According to PBEsol, Er2SbSe (R-3m, #166) has a volume of 26 Å³/atom. According to r²SCAN, ZrTiSi (P4/nmm) (1 + 1 superlattice) has an elastic modulus C33 of 287.1 GPa, an elastic modulus C44 of 60.78 GPa and a Poisson's ratio (Voigt–Reuss–Hill average) of 0.324. At the optB86b-vdW level, the Sr-Au-Bi compound SrAuBi (P63mc, #186) (remark: doubtful: it includes the strain energy of another functional's geometry) shows an enthalpy of formation of -0.7 eV/atom. At the LDA level, HfZrB4 (P6/mmm) (1 + 1 superlattice) shows a DOS near EF (about ±0.4 eV) of 0.102 states/eV per atom, a Hill-averaged shear modulus GH of 261.6 GPa, a polycrystalline Young's modulus (Hill) of 594.2 GPa, an elastic modulus C11 of 631.4 GPa, an elastic modulus C12 of 65.11 GPa and an elastic modulus C13 of 139.3 GPa. In experiments on HfZrB4 (alloy, P6/mmm), the Young's modulus is 528.2 GPa (98% dense, micro-indentation). At the optPBE-vdW level, scandium niobium carbide (ScNbC2) (P63/mmc, #194) shows a theoretical bandgap of 0.0 eV. According to HSE06, francium potassium gold telluride (FrKAu2Te2) (P-3m1, #164) has an enthalpy of formation of -0.7 eV/atom. According to PBEsol, Ga2AlInPAs3 (Pmm2) (2 + 2 superlattice) has a reciprocal of the direction-averaged inverse hole effective mass of 0.133 m_e. At the PBEsol level, the Fe-Pd-Ni compound FePdNi4 (P-3m1, #164) (2/2 superlattice) shows a crystallographic density Dx of 9.676 g cm⁻³, a nearest-neighbor distance averaged over all atoms of 2.464 angstrom, a lattice parameter a of 2.537 angstrom, a c lattice constant of 24.45 angstrom, an average distance from Pd to its 12 nearest neighbors of 2.576 angstrom and an average distance from Fe to its 12 nearest neighbors of 2.499 angstrom. At the TPSSh level, scheelite-type CaMoO4 shows a theoretical bandgap of 4.4 eV. Measurements on CaMoO4 (I41/a) find a band gap of 3.87 eV (powder, optical band gap). At the LDA level, calcium magnesium carbide (Ca3MgC) (Pm-3m, #221) (remark: doubtful: it includes the strain energy of another functional's geometry) shows an enthalpy of formation of 0.1 eV/atom. According to r²SCAN, Zn2Hg4TeSSe4 (Cm, #8) (2/2 superlattice) (remark: doubtful: the gap is so narrow that the bands may be crossed or inverted) has a theoretical bandgap of 0.0 eV. At the HSE06 level, the Nb-Cu-Ni compound NbCuNi (Imma, #74) (1/1 superlattice) shows a theoretical bandgap of 0.0 eV.